Calculated properties

Calculations on Y2Ti2Co15 (space group R-3m) with r²SCAN yield a bulk elastic modulus of 155 GPa.

With r2SCAN+rVV10, we obtain for SrPtGe (space group P213) a bulk elastic modulus of 81 GPa.

With r²SCAN, we obtain for NiAs-type TiSb a bulk elastic modulus of 94 GPa.

With r²SCAN, we obtain for Pd5Au3 (space group Cmmm) a bulk elastic modulus of 173 GPa.

With r²SCAN, we obtain for Sc3GeTe2 (space group R-3m) a bulk elastic modulus of 71 GPa.

With r2SCAN+rVV10, we obtain for HgCdBe2S4 (space group I-42m) a bulk elastic modulus of 78 GPa.

With r2SCAN+rVV10, we obtain for Ac2PtSe (space group R-3m) a bulk elastic modulus of 64 GPa.

Calculations on V3Mn3Si2 (space group R3m) with r²SCAN yield a bulk elastic modulus of 208 GPa.

With r²SCAN, we obtain for BaMg2O3 (space group P-3m1) a bulk elastic modulus of 116 GPa.

Calculations on Y3AlS6 (space group Cmc21) with r2SCAN+rVV10 yield a bulk elastic modulus of 72 GPa.

Calculations on Tl2TcCl6 (space group Fm-3m) with r²SCAN yield a bulk elastic modulus of 19 GPa.

With r²SCAN, we obtain for CaSeO3 (space group R-3) a bulk elastic modulus of 50 GPa.

With r²SCAN, we obtain for α-cristobalite SiO2 (space group P41212) a bulk elastic modulus of 15 GPa. In experiments on it, the bulk modulus is 11.5 GPa (single crystal, X-ray diffraction under pressure).

With r²SCAN, we obtain for TaBe (space group Cmcm) a bulk elastic modulus of 194 GPa.

With r²SCAN, we obtain for Th2Ge (space group I4/mcm) a bulk elastic modulus of 83 GPa.

With r²SCAN, we obtain for skutterudite FeSb3 a bulk elastic modulus of 72 GPa. Experimentally, it has a bulk modulus of 86 GPa (skutterudite (CoAs3 type), powder, high-pressure XRD).

Calculations on CdSnAsP (space group I212121) with r²SCAN yield a bulk elastic modulus of 60 GPa.

Calculations on Ca3Ag3SiP2 (space group P-62m) with r²SCAN yield a bulk elastic modulus of 72 GPa.

Calculations on SbF3 (space group Ama2) with r2SCAN+D4 yield a bulk elastic modulus of 20 GPa.

Calculations on Sc2GeTe4 (space group R-3m) with r²SCAN yield a bulk elastic modulus of 25 GPa.

Calculations on TaMoN (space group P4/nmm) with r²SCAN yield a bulk elastic modulus of 323 GPa.

Calculations on W2B (space group I4/m) with r²SCAN yield a bulk elastic modulus of 346 GPa.

With r2SCAN+rVV10, we obtain for Ba4SiP4 (space group P-43n) a bulk elastic modulus of 45 GPa.

With r²SCAN, we obtain for Ba3WN3 (space group P63/m) a bulk elastic modulus of 43 GPa.